Computed values

K$_{3}$BiO$_{4}$ (P$\bar{1}$) by r²SCAN -> volume 19 Å3/atom [experimental value: volume 18.71 Å³/atom (diffraction)]
RbBF4 (F-43m) by GGA-PBE -> volume 18 Å3/atom [experimental value: RbBF4 (Pnma): volume 15.61 Å³/atom (diffraction)]
PbZrS3 (Pnma) by r²SCAN -> volume 25 Å3/atom [experimental value: volume 23.63 Å³/atom (diffraction)]
NaFe$_{2}$F$_{6}$ (P1) by r2SCAN+U -> volume 14 Å3/atom
Na$_{2}$CrMnAs$_{2}$ (Pccm) by r²SCAN -> volume 20 Å3/atom
La$_{2}$MgPtGe$_{2}$ (P3m1) by GGA-PBE -> volume 24 Å3/atom
SrNi12Si6 (R-3m) by GGA-PBE -> volume 13 Å3/atom
CuCdO$_{2}$ (P2$_{1}$/m) by r²SCAN -> volume 13 Å3/atom
SrRh$_{2}$Pt$_{3}$Si$_{3}$ (Cmcm) by r²SCAN -> volume 17 Å3/atom
AcCl2F (P63/mmc) by optB86b-vdW -> volume 25 Å3/atom
MgCuAgBe3 (R3m) by r²SCAN -> volume 12 Å3/atom
UO$_{2}$Cl$_{2}$ (Pnma) by r2SCAN+U -> volume 22 Å3/atom [experimental value: volume 20.99 Å³/atom (diffraction)]
LiAl(SO4)2 (P-4) by r²SCAN -> volume 15 Å3/atom
ZrCl3 (P63/m) by r2SCAN+D4 -> volume 28 Å3/atom [experimental value: ZrCl3 (C2/m): volume 40.84 Å³/atom (diffraction)]
Gd$_{3}$O$_{4}$ (C2/m) by GGA-PBE -> volume 16 Å3/atom
CuCo2O4 (I41/amd) by r2SCAN+U -> volume 9 Å3/atom
Cs$_{2}$BiCl$_{6}$ (I4/mmm) by r2SCAN+rVV10 -> volume 31 Å3/atom
LiCuO2 (R-3m) by GGA-PBEsol -> volume 9 Å3/atom
ErIr4B4 (P42/n, tetragonal) by GGA-PBE -> volume 13 Å3/atom
Mn$_{2}$RuOs (Fm$\bar{3}$m) by r²SCAN -> volume 13 Å3/atom
NaLu$_{2}$PS$_{2}$ (P$\bar{3}$m1) by r²SCAN -> volume 21 Å3/atom
ErHg (Pm$\bar{3}$m) by GGA-PBE -> volume 25 Å3/atom [experimental value: volume 24.21 Å³/atom (diffraction)]
double perovskite Sr$_{2}$CuWO$_{6}$ by r2SCAN+rVV10 -> volume 12 Å3/atom [experimental value: volume 12.32 Å³/atom (diffraction)]
Cs$_{3}$Cr$_{3}$Te$_{4}$ (P6$_{3}$/m) by r2SCAN+rVV10 -> volume 36 Å3/atom